Crystal & Symmetry & Case & Functional & Result & experiment \\
\hline
In2Au & Fm-3m & +1% [001] uniaxial strain, lateral dimensions fixed & DFT (PBEsol) & resistivity from phonons at 300 K (in the basal plane) 8.105 μΩ cm; resistivity from phonons at 300 K (along c) 7.918 μΩ cm; electron-phonon coupling constant λ 0.408; electrons' mean free path at 300 K 14.89 nm & unstrained In2Au (Fm-3m): resistivity 6.3 μΩ cm (273 K), resistivity 8 μΩ cm (295 K, quoted from Jan et al.) \\
cubic titanium carbide & - & -1.6% biaxial strain parallel to (001) & r2SCAN meta-GGA & resistivity from phonons at 300 K (in the basal plane) 10.40 μΩ cm; resistivity from phonons at 300 K (along c) 11.63 μΩ cm; electron-phonon coupling constant λ 0.199; electrons' mean free path at 300 K 25.46 nm & unstrained TiC (Fm-3m): resistivity 68 μΩ cm (295 K, handbook value); unstrained TiC (cubic, Fm-3m): resistivity 52.5 μΩ cm \\
hcp magnesium & - & at p = 6 GPa & r2SCAN meta-GGA & resistivity from phonons at 300 K (in the basal plane) 3.607 μΩ cm; resistivity from phonons at 300 K (along c) 3.165 μΩ cm; electron-phonon coupling constant λ 0.184; electrons' mean free path at 300 K 32.97 nm & Mg (P63/mmc) at ambient pressure: resistivity 4.55 μΩ cm (in the basal plane, 293 K, critical evaluation of published data), resistivity 3.94 μΩ cm (single crystal, along c, 300 K); Mg (hcp, P63/mmc) at ambient pressure: electron–phonon coupling constant 0.29 (tunnelling, proximity tunnel effect) \\
ε-nickel nitride & - & - & DFT (PBEsol) & resistivity from phonons at 300 K (in the basal plane) 40.24 μΩ cm; resistivity from phonons at 300 K (along c) 15.43 μΩ cm; electron-phonon coupling constant λ 0.246; electrons' mean free path at 300 K 6.408 nm & Ni3N (hexagonal, P6322): resistivity 75 μΩ cm \\
CuAl2-type Ta2Ni & I4/mcm & - & r2SCAN meta-GGA & resistivity from phonons at 300 K (in the basal plane) 48.03 μΩ cm; resistivity from phonons at 300 K (along c) 31.64 μΩ cm; electron-phonon coupling constant λ 0.552; electrons' mean free path at 300 K 2.999 nm & - \\
CaCu5-type Cu5Y & - & - & DFT (PBEsol) & resistivity from phonons at 300 K (in the basal plane) 14.24 μΩ cm; resistivity from phonons at 300 K (along c) 6.326 μΩ cm; electron-phonon coupling constant λ 0.246; electrons' mean free path at 300 K 10.09 nm & - \\
LaRu2Si2 & I4/mmm & on the lattice of LaNi2Si2 & DFT (PBEsol) & resistivity from phonons at 300 K (in the basal plane) 21.73 μΩ cm; resistivity from phonons at 300 K (along c) 7.560 μΩ cm; electron-phonon coupling constant λ 0.287; electrons' mean free path at 300 K 10.02 nm & - \\
Hf2CN & R3m & - & DFT (PBEsol) & resistivity from phonons at 300 K (in the basal plane) 16.20 μΩ cm; resistivity from phonons at 300 K (along c) 14.48 μΩ cm; electron-phonon coupling constant λ 0.287; electrons' mean free path at 300 K 10.50 nm & - \\
PdHf2 & I4/mmm & keeping the Hf2Au lattice & DFT (PBEsol) & resistivity from phonons at 300 K (in the basal plane) 31.17 μΩ cm; resistivity from phonons at 300 K (along c) 31.36 μΩ cm; electron-phonon coupling constant λ 0.563; electrons' mean free path at 300 K 4.961 nm & - \\
TiMoN & P3m1 & - & r2SCAN meta-GGA & resistivity from phonons at 300 K (in the basal plane) 21.14 μΩ cm; resistivity from phonons at 300 K (along c) 17.30 μΩ cm; electron-phonon coupling constant λ 0.459; electrons' mean free path at 300 K 5.870 nm & - \\
scandium monoselenide (ScSe) & P63/mmc & - & DFT (PBEsol) & resistivity from phonons at 300 K (in the basal plane) 40.46 μΩ cm; resistivity from phonons at 300 K (along c) 27.55 μΩ cm; electron-phonon coupling constant λ 0.354; electrons' mean free path at 300 K 4.677 nm & - \\
trigonal barium disilicide & P-3m1 & - & DFT (PBEsol) & resistivity from phonons at 300 K (in the basal plane) 22.74 μΩ cm; resistivity from phonons at 300 K (along c) 41.22 μΩ cm; electron-phonon coupling constant λ 0.404; electrons' mean free path at 300 K 8.206 nm & - \\
hcp lithium metal & P63/mmc & uniaxial strain ε = -3% along [0001] & r2SCAN meta-GGA & resistivity from phonons at 300 K (in the basal plane) 9.349 μΩ cm; resistivity from phonons at 300 K (along c) 8.370 μΩ cm; electron-phonon coupling constant λ 0.350; electrons' mean free path at 300 K 11.81 nm & unstrained Li (Im-3m): resistivity 9.47 μΩ cm (298 K), resistivity 8.55 μΩ cm (273 K, conductivity); unstrained Li (phase not stated): electron–phonon coupling constant 0.45 (point-contact (transport-like) lambda, free-electron model, point-contact spectroscopy) \\
IrRu & P-3m1 & - & DFT (PBEsol) & resistivity from phonons at 300 K (in the basal plane) 7.656 μΩ cm; resistivity from phonons at 300 K (along c) 9.257 μΩ cm; electron-phonon coupling constant λ 0.415; electrons' mean free path at 300 K 7.249 nm & - \\
alpha-Ti & P63/mmc & - & DFT (PBEsol) & resistivity from phonons at 300 K (in the basal plane) 52.78 μΩ cm; resistivity from phonons at 300 K (along c) 50.66 μΩ cm; electron-phonon coupling constant λ 0.652; electrons' mean free path at 300 K 2.525 nm & resistivity 45.35 μΩ cm (single crystal, in the basal plane, 273 K), resistivity 48 μΩ cm (single crystal, along c, 273 K), electron–phonon coupling constant 0.38 (empirical, from tunnelling, Tc and specific heat) \\
Nb2W & P-3m1 & keeping the WMo2 lattice & DFT (PBEsol) & resistivity from phonons at 300 K (in the basal plane) 6.040 μΩ cm; resistivity from phonons at 300 K (along c) 6.034 μΩ cm; electron-phonon coupling constant λ 0.496; electrons' mean free path at 300 K 10.27 nm & - \\
fcc copper & - & uniaxial strain ε = +2% along [111] & DFT (PBEsol) & resistivity from phonons at 300 K (in the basal plane) 1.694 μΩ cm; resistivity from phonons at 300 K (along c) 1.768 μΩ cm; electron-phonon coupling constant λ 0.121; electrons' mean free path at 300 K 39.45 nm & unstrained Cu (Fm-3m): resistivity 1.673 μΩ cm (bulk), electron–phonon coupling constant 0.13 (tunnelling); unstrained Cu (fcc, Fm-3m): resistivity 1.7 μΩ cm (298 K) \\
AlBaSi & P-6m2 & - & r2SCAN meta-GGA & resistivity from phonons at 300 K (in the basal plane) 57.87 μΩ cm; resistivity from phonons at 300 K (along c) 219.5 μΩ cm; electron-phonon coupling constant λ 0.762; electrons' mean free path at 300 K 3.055 nm & - \\
hcp calcium & - & input structure: Cmcm, No. 63 & DFT (PBEsol) & resistivity from phonons at 300 K (in the basal plane) 9.456 μΩ cm; resistivity from phonons at 300 K (along c) 7.801 μΩ cm; electron-phonon coupling constant λ 0.077; electrons' mean free path at 300 K 29.58 nm & Ca (FCC, Fm-3m): resistivity 3.4 μΩ cm (298 K); Ca (Fm-3m): resistivity 3.45 μΩ cm (298 K) \\
shandite Sn2Ni3S2 & - & uniaxial strain ε = -1.2% along [0001] & DFT (PBEsol) & resistivity from phonons at 300 K (in the basal plane) 33.40 μΩ cm; resistivity from phonons at 300 K (along c) 74.34 μΩ cm; electron-phonon coupling constant λ 0.382; electrons' mean free path at 300 K 6.131 nm & unstrained Sn2Ni3S2 (R-3m): resistivity 40 μΩ cm (polycrystal, 98% dense, 300 K, Linseis LSR3-800) \\
AlB2-type vanadium diboride & - & - & r2SCAN meta-GGA & resistivity from phonons at 300 K (in the basal plane) 9.286 μΩ cm; resistivity from phonons at 300 K (along c) 6.509 μΩ cm; electron-phonon coupling constant λ 0.319; electrons' mean free path at 300 K 9.443 nm & resistivity 16 μΩ cm (AlB2 type, 293 K), resistivity 16 μΩ cm \\
Ti2ZrC3 & I4/mmm & on the lattice of Ti2VC3 & DFT (PBEsol) & resistivity from phonons at 300 K (in the basal plane) 10.34 μΩ cm; resistivity from phonons at 300 K (along c) 9.565 μΩ cm; electron-phonon coupling constant λ 0.151; electrons' mean free path at 300 K 31.58 nm & - \\
AgPt & P4/mmm & keeping the PtZn lattice & DFT (PBEsol) & resistivity from phonons at 300 K (in the basal plane) 4.033 μΩ cm; resistivity from phonons at 300 K (along c) 3.627 μΩ cm; electron-phonon coupling constant λ 0.205; electrons' mean free path at 300 K 26.82 nm & - \\
TaMoC2 & P-3m1 & keeping the MoVC2 lattice & DFT (PBEsol) & resistivity from phonons at 300 K (in the basal plane) 22.74 μΩ cm; resistivity from phonons at 300 K (along c) 24.32 μΩ cm; electron-phonon coupling constant λ 0.722; electrons' mean free path at 300 K 3.890 nm & - \\
tin antimonide (SnSb) & I4mm & - & DFT (PBEsol) & resistivity from phonons at 300 K (in the basal plane) 8.320 μΩ cm; resistivity from phonons at 300 K (along c) 58.09 μΩ cm; electron-phonon coupling constant λ 0.501; electrons' mean free path at 300 K 11.46 nm & SnSb (alloy, R-3m): resistivity 28 μΩ cm (295 K, four-probe), electron–phonon coupling constant 0.52 (by McMillan's formula, inverted McMillan formula) \\
AlB2-type hafnium diboride & P6/mmm & - & DFT (PBEsol) & resistivity from phonons at 300 K (in the basal plane) 4.407 μΩ cm; resistivity from phonons at 300 K (along c) 5.535 μΩ cm; electrons' mean free path at 300 K 49.09 nm & resistivity 10.6 μΩ cm (298 K, probably sintered sample), resistivity 9 μΩ cm (hexagonal) \\
hcp Hf & P63/mmc & at 1 GPa & r2SCAN meta-GGA & resistivity from phonons at 300 K (in the basal plane) 27.51 μΩ cm; resistivity from phonons at 300 K (along c) 25.87 μΩ cm; electron-phonon coupling constant λ 0.382; electrons' mean free path at 300 K 5.599 nm & Hf (P63/mmc) at ambient pressure: electron–phonon coupling constant 0.34 (by McMillan's formula, from Tc and Debye temperature, mu* = 0.13); Hf (hexagonal, P63/mmc) at ambient pressure: resistivity 32 μΩ cm (single crystal, in the basal plane, 273 K), resistivity 32.7 μΩ cm (single crystal, along c, 273 K) \\
NbRe2 & I4/mmm & - & r2SCAN meta-GGA & resistivity from phonons at 300 K (in the basal plane) 13.62 μΩ cm; resistivity from phonons at 300 K (along c) 18.04 μΩ cm; electron-phonon coupling constant λ 0.840; electrons' mean free path at 300 K 4.712 nm & - \\
anti-CdI2-type silver subfluoride & - & - & r2SCAN meta-GGA & resistivity from phonons at 300 K (in the basal plane) 10.82 μΩ cm; resistivity from phonons at 300 K (along c) 78.33 μΩ cm; electron-phonon coupling constant λ 0.290; electrons' mean free path at 300 K 15.97 nm & resistivity 90.9 μΩ cm (in the basal plane, 295 K, conductivity, along metallic layers) \\
MoTa & P4/nmm & - & DFT (PBEsol) & resistivity from phonons at 300 K (in the basal plane) 4.961 μΩ cm; resistivity from phonons at 300 K (along c) 5.734 μΩ cm; electron-phonon coupling constant λ 0.284; electrons' mean free path at 300 K 14.70 nm & - \\
AgZr2 & I4/mmm & - & DFT (PBEsol) & resistivity from phonons at 300 K (in the basal plane) 30.32 μΩ cm; resistivity from phonons at 300 K (along c) 22.16 μΩ cm; electron-phonon coupling constant λ 0.423; electrons' mean free path at 300 K 6.026 nm & - \\
CuAu & P4/mmm & keeping the NiCu lattice & DFT (PBEsol) & resistivity from phonons at 300 K (in the basal plane) 1.448 μΩ cm; resistivity from phonons at 300 K (along c) 1.168 μΩ cm; electron-phonon coupling constant λ 0.097; electrons' mean free path at 300 K 63.32 nm & unstrained CuAu (Fm-3m): resistivity 14 μΩ cm (atomically disordered) \\